orthorhombic Ag-Cu-Sn compound Ag₃Cu₃Sn₂ (Pmm2, #25); PBEsol+D3; N(E) within ~0.2 eV of E_F: 0.264 states/eV per atom
cubic hafnium indium nitride (HfIn₃N₄) (Pm-3m, #221); rSCAN; calculated band gap E_g: 0.00 eV
rhombohedral chromium iron oxide (CrFeO₃) (R3c, #161), -1% (0001) biaxial strain; PBE; maximum spin magnetic moment on a single atom: 3.601 μB; E_strain: 2.279 meV atom⁻¹; direction-averaged in-plane stress σ_ip (positive for tension): -3.457 GPa
rhombohedral HgZnSeTe (R3m, #160), +1.2% (0001) biaxial strain; PBE; out-of-plane strain normal to (0001): -0.792 %
tetragonal Li-Au compound LiAu₃ (I4/mmm, #139), +0.75% (001) biaxial strain; WC; volume: 16.3 Å^3/atom; vs experiment: unstrained LiAu3 (Pm-3m): volume = 15.68 Å³/atom (diffraction)
trigonal Al₃NP₂ (P3m1, #156); PBEsol; Voigt–Reuss–Hill shear modulus: 47.12 GPa; Young's modulus E in the Hill approximation: 122.5 GPa; c11: 161.2 GPa; c12: 68.49 GPa; c13: 59.48 GPa; c33: 232.0 GPa
BaSrZr2O6 (R3m); GW (G0W0@PBEsol); calculated E_g (direct): 4.905 eV
monoclinic Si (C2/m, #12), +0.8% (001) biaxial strain; r²SCAN; volume: 21.2 Å^3/atom; vs experiment: unstrained Si (Fd-3m): volume = 20.02 Å³/atom (300 K, diffraction)
tetragonal Hf₂SnSiO₈ (I-4m2, #119), uniaxial strain ε = -2.4% along [110]; PBE; mean ε_trans: 0.891 %
L12 Ag₃Mg (Pm-3m, #221); PBE; volume: 18.0 Å^3/atom; vs experiment: volume = 17.34 Å³/atom (diffraction)
orthorhombic PbBeSSe (Pmm2, #25); PBEsol; volume: 23.8 Å^3/atom
orthorhombic tungsten molybdenum oxide (W₂MoO₉) (Cmmm, #65), (001)-plane biaxial strain: +1.6%, cell clamped out of plane; PBEsol (remark: doubtful: the gap is so narrow that the bands may be inverted); electron effective mass m*: 0.23 m_e
HfTi2O6 (P-3m1); optB86b-vdW; calculated band gap E_g: 1.50 eV
cubic calcium fluoride (CaF₂) (Fm-3m, #225); LDA; lowest Γ-point phonon frequency excluding acoustic modes (imaginary reported as negative): 282.8 1/cm; mean electronic dielectric constant ε_∞: 2.359; long-wavelength index of refraction (isotropic average): 1.536; refractive index difference n_e − n_o: 0.000; vs experiment: electronic permittivity = 2.045 (fluorite), refractive index = 1.41 (fluorite, infrared window); CaF2 (Fm-3m): size of the birefringence = 0.0025 (evaporated film, from columnar microstructure, optic axis normal to film)
tetragonal Mn-Co-Ni compound Mn₂Co₃Ni₃ (P-4m2, #115); PBE; volume: 11.1 Å^3/atom
monoclinic HgZn₃S₃Te (Cm, #8), uniaxial strain ε = -0.75% along [001]; HSE06+D3(BJ)-ATM (remark: doubtful: it includes the strain energy of another functional's geometry); E_strain: -0.174 meV atom⁻¹